Simulation summary

Q: What does mBEEF give for SnAsS3 in #148 (remark: doubtful: it includes the strain energy of another functional's geometry)?
A: The formation energy from the elements is -0.14 eV per atom.

Task: estimate the r2SCAN+rVV10 result for FePt2In in P4/mmm (remark: not the ground state; doubtful: it includes the strain energy of another functional's geometry).
Answer: formation energy from the elements -0.35 eV per atom

Q: What does DFT-LDA give for GaLa2Si2Ge in #187 (remark: doubtful: it includes the strain energy of another functional's geometry)?
A: The formation energy from the elements is -0.69 eV per atom.

Q: What does LAK give for Ir2Nb3Ta3 in #25 (remark: doubtful: it includes the strain energy of another functional's geometry)?
A: The formation energy from the elements is -0.57 eV per atom.

Task: estimate the r2SCAN meta-GGA result for GaSb in Fm-3m.
Answer: formation energy from the elements 0.06 eV per atom
Experimentally, GaSb (F-43m) has a formation enthalpy of -41.9 kJ/mol.

Q: What does r2SCAN meta-GGA give for GaAl4N2As3 in R3m?
A: The formation energy from the elements is -0.50 eV per atom.

Q: What does BLYP give for WMoCrC3 in P-6 (remark: doubtful: it includes the strain energy of another functional's geometry)?
A: The formation energy from the elements is -0.10 eV per atom.

Q: What does r2SCAN+rVV10 give for Zn5Mg2O7 in #160?
A: The formation energy from the elements is -2.00 eV per atom.

Q: What does MACE-MPA-0 (machine-learned potential) give for CrHfSi2C4 in #156?
A: The formation energy from the elements is 0.06 eV per atom.

Q: What does DFT (PBEsol) give for GaSc3O in #47?
A: The formation energy from the elements is -1.52 eV per atom.

Task: estimate the r2SCAN meta-GGA result for AuMoNbTa in #216.
Answer: formation energy from the elements 0.05 eV per atom

Task: estimate the r2SCAN meta-GGA result for Ru4La2Si3GeN2 in #38.
Answer: formation energy from the elements -0.91 eV per atom